Within r²SCAN, SnTiBa₂O₆ [Fm3̄m] is found to have a theoretical width of the largest electronic gap close to E_F of 3.413 eV and a theoretical ε(lowest unoccupied) − ε(highest occupied) of 3.413 eV. Hf₃GeO₈ [P2/m] was studied in sX-LDA, where its theoretical width of the largest electronic gap close to E_F equals 4.020 eV and its theoretical ε(lowest unoccupied) − ε(highest occupied) equals 4.020 eV. Within HSE06, a substitutional Bi impurity at the Pd site (BiPd) in Pt₂PdSrO₆ [Cmmm] (on 1 of 4 sublattice sites) is found to have a theoretical width of the largest electronic gap close to E_F of 1.464 eV. Within AM05, Zr substituting for Sc in Sc3VO6 [R-3] (16.7% Zr) is found to have a theoretical width of the largest electronic gap close to E_F of 3.055 eV and a theoretical ε(lowest unoccupied) − ε(highest occupied) of 0.000 eV. Within HISS, a substitutional Ta impurity at the Cu site (TaCu) (site 1 of 2) in Nb₂Cu₃O₈ [P1̄] (on 1 of 6 sublattice sites) (remark: not the ground state; doubtful) is found to have a theoretical width of the largest electronic gap close to E_F of 1.503 eV. As measured, Nb2Cu3O8 (P-1) has a band gap of 2.5 eV (film, 145 nm, 295 K, UV-vis absorption edge). A neutral Mg-on-Ge antisite defect (MgGe) in Al₂MgGeN₄ [Pm] (32-atom supercell) was studied in DD-PBE0, where its theoretical width of the largest electronic gap close to E_F equals 2.925 eV, its theoretical ε(lowest unoccupied) − ε(highest occupied) equals 0.747 eV, its M_tot per cell equals 2 Bohr magnetons and its maximum site-projected spin moment equals 0.840 Bohr magnetons. Within r²SCAN, Cd₂RuC₆N₆ [P3̄1m] is found to have a theoretical width of the largest electronic gap close to E_F of 3.169 eV and a theoretical ε(lowest unoccupied) − ε(highest occupied) of 3.169 eV. A neutral vacancy on the Sr sublattice (v_Sr) in VSrP₂O₈ [C2/m] (48-atom supercell) was studied in HISS (remark: doubtful), where its theoretical width of the largest electronic gap close to E_F equals 2.107 eV. Within PBEsol, a neutral vacancy on the W sublattice (VW) in W₂FeLiO₈ [C2/c] (48-atom supercell) (remark: not the ground state) is found to have a theoretical width of the largest electronic gap close to E_F of 0.236 eV and a theoretical ε(lowest unoccupied) − ε(highest occupied) of 0.236 eV. Within HSE06, a substitutional As impurity at the Se site (AsSe) (site 2 of 2) in Cd₃S₂Se [R3] (on 1 of 4 sublattice sites) is found to have a theoretical width of the largest electronic gap close to E_F of 1.413 eV and a theoretical ε(lowest unoccupied) − ε(highest occupied) of 0.000 eV. Within rVV10, Pb₂GeBr₆ [P3̄1m] is found to have a theoretical width of the largest electronic gap close to E_F of 2.047 eV and a theoretical ε(lowest unoccupied) − ε(highest occupied) of 2.047 eV. Within r2SCAN0, a substitutional In impurity at the Zr site (InZr) in ZrGe₂N₄ [Cc] (25% In substitution) is found to have a theoretical width of the largest electronic gap close to E_F of 2.863 eV, a theoretical ε(lowest unoccupied) − ε(highest occupied) of 2.863 eV, a M_tot per cell of 1 Bohr magnetons and a maximum site-projected spin moment of 0.640 Bohr magnetons. Within r²SCAN, a substitutional Sb impurity at the Si site (SbSi) in CaSrSiO₄ [P2₁/m] (on 1 of 4 sublattice sites) is found to have a theoretical width of the largest electronic gap close to E_F of 2.308 eV and a theoretical ε(lowest unoccupied) − ε(highest occupied) of 1.158 eV. Within DD-PBE0, a neutral C-on-Si antisite defect (CSi) (site 5 of 7) in TiSi₇C₈ [Cm] (64-atom supercell) is found to have a theoretical width of the largest electronic gap close to E_F of 2.395 eV and a theoretical ε(lowest unoccupied) − ε(highest occupied) of 2.395 eV. A neutral vacancy on the N sublattice (VN) (site 5 of 7) in Al₃Ga₃ScN₇ [Cm] (42-atom supercell) was studied in r²SCAN, where its theoretical width of the largest electronic gap close to E_F equals 1.437 eV and its theoretical ε(lowest unoccupied) − ε(highest occupied) equals 0.709 eV. Within mBJ, a substitutional Pd impurity at the Sn site (PdSn) in cubic SnO₂ [Pa3̄] (on 1 of 8 sublattice sites) is found to have a theoretical width of the largest electronic gap close to E_F of 2.701 eV and a theoretical ε(lowest unoccupied) − ε(highest occupied) of 2.701 eV. Experimentally, SnO2 (P42/mnm) has a band gap of 3.7 eV (n-type). A substitutional H impurity at the F site (HF) (7-fold site) in Ag₆SrF₈ [R3̄] (on 1 of 16 sublattice sites) was studied in HSE12s, where its theoretical width of the largest electronic gap close to E_F equals 2.997 eV and its theoretical ε(lowest unoccupied) − ε(highest occupied) equals 2.997 eV. A substitutional Se impurity at the S site (SeS) in CdI2-type SiS₂ (2.08% Se substitution) was studied in GW (G0W0@r2SCAN) (remark: doubtful: the k-mesh, or the interpolation on it, may be too coarse), where its theoretical width of the largest electronic gap close to E_F equals 2.616 eV and its theoretical ε(lowest unoccupied) − ε(highest occupied) equals 2.616 eV. Within r²SCAN, a substitutional Cu impurity at the Mg site (CuMg) in Zn₂CdMg₂Te₅ [I4̄m2] (on 1 of 10 sublattice sites) is found to have a theoretical width of the largest electronic gap close to E_F of 1.747 eV and a theoretical ε(lowest unoccupied) − ε(highest occupied) of 0.000 eV. Within HSE06, TaLaBa₂O₆ [C2/m] is found to have a theoretical width of the largest electronic gap close to E_F of 5.111 eV and a theoretical ε(lowest unoccupied) − ε(highest occupied) of 5.111 eV. Ni substituting for Zn in chalcopyrite ZnSiAs2 [I-42d] (1 in 8) was studied in HSE06 (remark: doubtful), where its theoretical width of the largest electronic gap close to E_F equals 0.795 eV. When undoped ZnSiAs2 (I-42d) is measured, the band gap is 1.74 eV (experimental pseudodirect gap quoted from Landolt-Börnstein). Al substituting for Si (site 4 of 5) in SnSi7Ge8 [Pmm2] (1 in 14) was studied in BLYP, where its theoretical width of the largest electronic gap close to E_F equals 0.408 eV and its theoretical ε(lowest unoccupied) − ε(highest occupied) equals 0.000 eV. Sr₇H₁₂Br₂ [P6̄] was studied in LDA, where its theoretical width of the largest electronic gap close to E_F equals 3.424 eV and its theoretical ε(lowest unoccupied) − ε(highest occupied) equals 3.424 eV. Within HSE06, a substitutional S impurity at the O site (SO) (next to 1 Ga and 3 Sn) in GaSn₂CuO₄ [C2/m] (on 1 of 16 sublattice sites) is found to have a theoretical width of the largest electronic gap close to E_F of 1.826 eV and a theoretical ε(lowest unoccupied) − ε(highest occupied) of 1.826 eV. RbGeVCl₆ [P312] was studied in LDA, where its theoretical width of the largest electronic gap close to E_F equals 1.163 eV and its theoretical ε(lowest unoccupied) − ε(highest occupied) equals 0.184 eV. Within DD-RSH-CAM, a substitutional Pb impurity at the Na site (PbNa) in Na₂CsH₃ [Immm] (on 1 of 18 sublattice sites) (remark: doubtful) is found to have a theoretical width of the largest electronic gap close to E_F of 2.667 eV. Er substituting for Al in In3Ga2AlAs6 [Pm] (1 in 4) was studied in HSE06, where its theoretical width of the largest electronic gap close to E_F equals 1.121 eV, its theoretical ε(lowest unoccupied) − ε(highest occupied) equals 0.707 eV, its M_tot per cell equals 3 Bohr magnetons and its maximum site-projected spin moment equals 2.979 Bohr magnetons. A substitutional Te impurity at the Se site (TeSe) (site 2 of 3) in Ba₂GeSe₄ [P2₁/m] (on 1 of 16 sublattice sites) was studied in HSE06, where its theoretical width of the largest electronic gap close to E_F equals 2.305 eV and its theoretical ε(lowest unoccupied) − ε(highest occupied) equals 2.305 eV. A neutral vacancy on the Se sublattice (VSe) in Zn₂MgSSe₂ [I4̄m2] (54-atom supercell) was studied in HSE06, where its theoretical width of the largest electronic gap close to E_F equals 2.006 eV and its theoretical ε(lowest unoccupied) − ε(highest occupied) equals 2.006 eV. A substitutional Sb impurity at the As site (SbAs) in Ca₃AsClBr₂ [P4/mmm] (on 1 of 4 sublattice sites) was studied in HSE03, where its theoretical width of the largest electronic gap close to E_F equals 2.347 eV and its theoretical ε(lowest unoccupied) − ε(highest occupied) equals 2.347 eV. pyrite-type SiN₂ was studied in r2SCAN+rVV10, where its theoretical width of the largest electronic gap close to E_F equals 5.755 eV and its theoretical ε(lowest unoccupied) − ε(highest occupied) equals 5.755 eV. A substitutional Zr impurity at the La site (ZrLa) in FeLaBa₂O₆ [Fm3̄m] (on 1 of 4 sublattice sites) was studied in HSE06, where its theoretical width of the largest electronic gap close to E_F equals 0.509 eV, its theoretical ε(lowest unoccupied) − ε(highest occupied) equals 0.000 eV, its M_tot per cell equals 13 Bohr magnetons and its maximum site-projected spin moment equals 3.225 Bohr magnetons.